{"formula": "cadmium ferrite (CdFe2O4)", "xc": "PBEsol", "magnetization M [μ_B/atom]": 0.3}
{"formula": "dhcp La", "sg": "P6_3/mmc, no. 194", "xc": "HSE06", "magnetization M [μ_B/atom]": 0.0}
{"formula": "LiGdF4", "sg": "I41/a", "xc": "revPBE+D3", "remark": "in its own antiferromagnetic order", "magnetization M [μ_B/atom]": 0.0}
{"formula": "MnPd", "sg": "Pm-3m, no. 221", "xc": "OFR2", "remark": "in its own antiferromagnetic order", "magnetization M [μ_B/atom]": 0.0}
{"formula": "monoclinic CuF2", "sg": "P2_1/c, no. 14", "xc": "optB88-vdW", "remark": "in its own antiferromagnetic order", "magnetization M [μ_B/atom]": 0.0}
{"formula": "MoO5V", "sg": "P4/n, no. 85", "xc": "LDA", "remark": "in its own antiferromagnetic order", "magnetization M [μ_B/atom]": 0.0}
{"formula": "EuGe3Ir", "sg": "I4mm, no. 107", "xc": "PBE+D3", "remark": "in its own antiferromagnetic order", "magnetization M [μ_B/atom]": 0.0, "expt.": "saturation moment per atom = 1.4 μB (single crystal, in a saturating field, high-field magnetization)"}
{"formula": "schafarzikite (FeO4Sb2)", "xc": "rVV10", "remark": "in its own antiferromagnetic order", "magnetization M [μ_B/atom]": 0.0}
{"formula": "andradite (Ca3Fe2O12Si3)", "xc": "LDA", "remark": "in its own antiferromagnetic order", "magnetization M [μ_B/atom]": 0.0}
{"formula": "CeIn3", "sg": "Pm-3m, no. 221", "xc": "vdW-DF-cx", "remark": "in its own antiferromagnetic order", "magnetization M [μ_B/atom]": 0.0}
{"formula": "CdI2-type Cl2V", "sg": "P-3m1, no. 164", "xc": "PBE+D3", "remark": "in its own antiferromagnetic order", "magnetization M [μ_B/atom]": 0.0}
{"formula": "CoS2", "sg": "Pa-3, no. 205", "xc": "r2SCAN-L", "magnetization M [μ_B/atom]": 0.3, "expt.": "saturation moment per atom = 0.28 μB (bulk, printed per Co atom)"}
{"formula": "CoPt3", "sg": "Pm-3m, no. 221", "xc": "revPBE+D3", "remark": "in its own antiferromagnetic order", "magnetization M [μ_B/atom]": 0.0, "expt.": "saturation moment per atom = 0.7 μB"}
{"formula": "rocksalt NTi", "xc": "OFR2", "magnetization M [μ_B/atom]": 0.0}
{"formula": "monoclinic MoO2", "sg": "P2_1/c, no. 14", "xc": "optB86b-vdW", "magnetization M [μ_B/atom]": 0.0}
{"formula": "CdEuGeS4", "sg": "Ama2, no. 40", "xc": "PBE0", "remark": "in its own antiferromagnetic order", "magnetization M [μ_B/atom]": 0.0}